Calculated properties

cubic HfRb$_{2}$TeO$_{6}$ in Fm-3m was studied in r2SCAN, where its formation energy from the elements equals -2.2 eV/atom.
In the lab, Ni2TiGa (Fm-3m) shows a formation enthalpy of -170 kJ/mol, or -0.4405 eV/atom (298 K, direct reaction calorimetry). Within PBE, Heusler Ni2TiGa in Fm-3m is found to have a formation energy from the elements of -0.5 eV/atom.
Within r2SCAN, cementite-type Pd$_{3}$P is found to have a formation energy from the elements of -0.5 eV/atom.
AlCrO3 in R32 was studied in r2SCAN+U, where its formation energy from the elements equals -2.9 eV/atom.
rhombohedral MnSrN$_{2}$ in R-3m was studied in r2SCAN, where its formation energy from the elements equals -0.6 eV/atom.
Within r2SCAN, tetragonal GaNaS$_{2}$ in I-42d is found to have a formation energy from the elements of -1.1 eV/atom.
In the lab, Se (amorphous, vitreous) shows a formation enthalpy of 5 kJ/mol (298 K). body-centered cubic Se was studied in PBE, where its formation energy from the elements equals 0.6 eV/atom.
Within r2SCAN, LiRu4ZnP4 in I4mm is found to have a formation energy from the elements of -0.6 eV/atom.
Within r2SCAN, tetragonal PdLi$_{6}$Br$_{8}$ in I4/mmm (spin-unpolarized) is found to have a formation energy from the elements of -1.4 eV/atom.
LiOsO3 in R-3c was studied in r2SCAN, where its formation energy from the elements equals -1.5 eV/atom.
Within r2SCAN, orthorhombic Cu$_{5}$Tl$_{2}$O$_{8}$ in Immm is found to have a formation energy from the elements of -0.6 eV/atom.
Within PBE, orthorhombic CuSbF$_{7}$ in Imma is found to have a formation energy from the elements of -2.0 eV/atom.
Within r2SCAN, orthorhombic Pd$_{4}$GdSr$_{2}$As$_{4}$ in Pmmm is found to have a formation energy from the elements of -1.0 eV/atom.
orthorhombic LuLaSe$_{3}$ in Pnma (spin-unpolarized) was studied in r2SCAN+rVV10, where its formation energy from the elements equals -2.2 eV/atom.
tetragonal MgK$_{2}$GeS$_{4}$ in I-4 was studied in r2SCAN, where its formation energy from the elements equals -1.2 eV/atom.
Within r2SCANh, tetragonal CuBS$_{2}$ in I-42d is found to have a formation energy from the elements of -0.5 eV/atom.
La2Ru3Rh in R-3m was studied in PBEsol, where its formation energy from the elements equals -0.2 eV/atom.
Within r2SCAN, hexagonal ZnBaGe in P-6m2 is found to have a formation energy from the elements of -0.6 eV/atom.
Ba2Ta4O11 in Pm was studied in PBE, where its formation energy from the elements equals -2.7 eV/atom.
Within r2SCAN+rVV10, orthorhombic Al(OH)$_{2}$F·H$_{2}$O in Cmc2$_{1}$ is found to have a formation energy from the elements of -1.9 eV/atom.
Within r2SCAN, monoclinic GeIrS in P2$_{1}$ is found to have a formation energy from the elements of -0.5 eV/atom.
Experimentally, TiBaO3 (P4mm) has a formation enthalpy of -1659.8 kJ/mol (298 K). cubic TiBaO$_{3}$ in I-43m was studied in r2SCAN, where its formation energy from the elements equals -3.4 eV/atom.
monoclinic IrNiSr$_{2}$O$_{6}$ in C2/m was studied in r2SCAN, where its formation energy from the elements equals -1.9 eV/atom.
Within r2SCAN+U, monoclinic VLiO$_{2}$F$_{2}$ in P2$_{1}$/c is found to have a formation energy from the elements of -2.7 eV/atom.
Within r2SCAN, rhombohedral ordered Na$_{2}$Se$_{0.75}$S$_{0.25}$ in R-3m is found to have a formation energy from the elements of -1.3 eV/atom.
Within r2SCAN, cubic MoLiCsO$_{4}$ in F-43m is found to have a formation energy from the elements of -2.3 eV/atom.
tetragonal FeOHF$_{2}$ in I4$_{1}$22 was studied in r2SCAN+U, where its formation energy from the elements equals -2.0 eV/atom.
Within r2SCAN+rVV10, orthorhombic NbTa$_{3}$SiTe$_{4}$ in Pbam is found to have a formation energy from the elements of -0.6 eV/atom.
hexagonal Ni$_{3}$Sc$_{3}$SiAs$_{2}$ in P-62m was studied in r2SCAN, where its formation energy from the elements equals -1.0 eV/atom.
Within PBE, monoclinic IrPtF$_{8}$ in C2 is found to have a formation energy from the elements of -1.3 eV/atom.
Within r2SCANh, monoclinic AgK$_{2}$F$_{6}$ in C2/m is found to have a formation energy from the elements of -2.0 eV/atom.
RbKCu2F6 in I422 was studied in r2SCAN, where its formation energy from the elements equals -2.4 eV/atom.